According to HSE06+D3, AgCuZnSiTe₄ [I4̄, #82] has a computed direct gap E_g^dir of 1.86 eV, a computed band gap with SOC of 1.57 eV, a crystallographic density D_x of 5.98 g/cc and a decomposition energy (negative if stable) of -5 meV per atom. Measurements on BaBiBS4 (C2/m) find a band gap of 2.34 eV (experimental value quoted from Geng et al.). According to HSE06, BaBiBS₄ [C2/m, #12] has a computed direct gap E_g^dir of 2.82 eV and a computed band gap with SOC of 2.31 eV.